* Ca3VCAs2 in P-6m2, hexagonal, antimony substituting for vanadium, 1 out of 4: GGA-PBEsol near-Fermi-level density of states (DOS, window half-width ≈ 0.4 eV) 0.549 states/eV per atom, spin polarisation near the Fermi level 14.85 %, net spin magnetisation per cell 5.541 μ_B, largest local magnetic moment (spin contribution) 1.488 μ_B
* MoCrC2 in P-3m1, trigonal: PBE+D2 (remark: doubtful: it includes the strain energy of another functional's geometry) formation energy per atom 0.0 eV atom⁻¹
* Ni2GeSi in P21/m, monoclinic: GGA-PBE V/N 13 Å³/atom
* Si2CGe in R3m, neutral C vacancy, 28-atom cell, from the pure elements: LDA formation enthalpy -1.5 eV
* HfZr2Ti3N6 in P3m1, trigonal, oxygen substituting for nitrogen (site 2 of 6), 16.7% O substitution: r²SCAN near-Fermi-level density of states (DOS, window half-width ≈ 0.4 eV) 0.385 states/eV per atom
* Sn2PbGeSi8 in Cm, monoclinic: GGA-PBEsol V/N 24 Å³/atom
* LuNaSSe(100) in I41md, tetragonal, 11.2 Å thick film: HSE06@PBE IP 5.8 eV
* HfTi4N5 in R-3m, neutral Ti-on-Hf antisite, 40-atom cell: r2SCAN+rVV10 near-Fermi-level density of states (DOS, window half-width ≈ 0.4 eV) 0.397 states/eV per atom
* InAu2BiSb2 in R3m: PET-OMat-S (machine-learned potential) G_VRH 4.32 GPa, VRH Young's modulus 12.65 GPa, c11 77.35 GPa, c12 59.11 GPa, c13 58.60 GPa, c33 57.74 GPa
* ZrO2 in P42/nmc, P substituting for O, 1 in 16: GGA-PBEsol theoretical maximum bandgap in the neighbourhood of the Fermi energy 1.015 eV, theoretical highest occupied to lowest unoccupied eigenvalue gap 0.313 eV [experiment: undoped ZrO2 (tetragonal, P42/nmc): band gap 5.78 eV (direct)]
* Al4P2AsSb(11-20) in R3m, rhombohedral, 4.0 Å thick film: r2SCAN+rVV10 IP 5.9 eV
* AlVC2(11-20) in P63mc, hexagonal, 8.2 Å thick film: revPBE (remark: doubtful: it includes the strain energy of another functional's geometry) surface energy 2.0 J/m^2
* RuPt4 in I4/mmm, (110) surface, 5.9 Å film: PET-MAD-S 1.6 (machine-learned potential) surface energy 2.2 J/m^2
* ZnIn2 in I4/mcm, tetragonal: GGA-PBEsol near-Fermi-level density of states (DOS, window half-width ≈ 0.2 eV) 0.396 states/eV per atom
* dimanganese antimonide(100) in P4/nmm, tetragonal, 5.8 Å thick film: LDA (remark: not the ground state) total magnetic moment per atom 2.0 μ_B/atom
* CaF2 in P42/mnm: PET-MAD-S 1.6+D3(BJ) (machine-learned potential) V/N 16 Å³/atom [experiment: CaF2 (Fm-3m): volume 13.59 Å³/atom (298 K, diffraction)]
* hafnon (hafnium orthosilicate), neutral vacant silicon site, 36-atom host supercell, chemical potentials taken from the elemental phases: r2SCAN+D3(BJ) (remark: doubtful: it includes the strain energy of another functional's geometry) formation enthalpy 16.1 eV
* face-centered cubic zinc metal(001), 9.6 Å thick film: GGA-PBEsol (remark: doubtful: the k-mesh, or the interpolation on it, may be too coarse) near-Fermi-level density of states (DOS, window half-width ≈ 0.2 eV) 0.372 states/eV per atom
* Ti4PdPt3SnSi3 in R3m: GGA-PBEsol V/N 17 Å³/atom
* ScNbGa2 in P4/mmm, tetragonal: rSCAN near-Fermi-level density of states (DOS, window half-width ≈ 0.2 eV) 0.602 states/eV per atom, ⟨vF⟩ 3.063 10⁵ m/s
* PdSi in P4/nmm, (001) surface, 10.1 Å film: GGA-PBE surface energy 0.9 J/m^2
* zincite (zinc(II) oxide): LDA theoretical Eg^dir 0.730 eV [experiment: band gap 3.3 eV (298 K)]
* Al2AsSb(11-20) in R3m, rhombohedral, 8.4 Å thick film: r²SCAN theoretical Eg^dir 1.599 eV
* WMoSTe3 in C2/m, monoclinic, 2D slab, 1L nanosheet: HSE theoretical Eg^dir 1.538 eV
* SnSi4C5 in P3m1, trigonal: GGA-PBE theoretical maximum bandgap in the neighbourhood of the Fermi energy 0.984 eV, theoretical highest occupied to lowest unoccupied eigenvalue gap 0.984 eV
* Y2AlIn5 in I4/mmm: r²SCAN polycrystalline transverse sound velocity 2.113 km s⁻¹, Debye temperature from elastic constants 244.3 K
* GeSi2N4 in P21/m: GFN1-xTB (tight binding) direction-averaged hole mass mh (harmonic mean) 2.093 m₀
* MoSi2-type AlAu2: GGA-PBEsol (remark: doubtful) cell length c 8.834 angstrom
* Sn2SeTe(11-20) in R-3m, rhombohedral, 6.6 Å thick film: LDA (remark: doubtful: it includes the strain energy of another functional's geometry) surface energy 0.6 J/m^2
* GaAlN2 in P-4m2, tetragonal: MS2 theoretical maximum bandgap in the neighbourhood of the Fermi energy 2.759 eV, theoretical highest occupied to lowest unoccupied eigenvalue gap 2.759 eV
* Ge2Si5C5 in Cm, monoclinic: GGA-PBEsol near-Fermi-level density of states (DOS, window half-width ≈ 0.4 eV) 0.134 states/eV per atom
* Sn2S3Se in C2/m: LDA (remark: doubtful) conduction-band effective mass 0.44 m₀